Simulation summary

compound	space group	system	experiment	functional	result
epsilon-In2S3	-	substitutional Ti on the In site, on 1 of 16 sublattice sites	undoped In2S3 (beta, tetragonal, I41/amd): band gap 2.0 eV (single crystal, optical absorption)	r2SCAN	calculated widest gap near the Fermi level 1.250 eV
GaIrY2	#123	-	-	PBEsol	density of states within about 0.4 eV of the Fermi level 0.521 states/eV per atom
Ge3Se4Sn3Te2	#8	substitutional Bi on the Te site (next to 4 Ge and 2 Sn), on 1 of 6 sublattice sites	-	PET-MAD-S 1.6 (machine-learned potential)	substitution energy 0.99 eV
Ag6AsPO6	R3	-	-	MACE-MPA-0 (machine-learned potential)	bulk modulus 68 GPa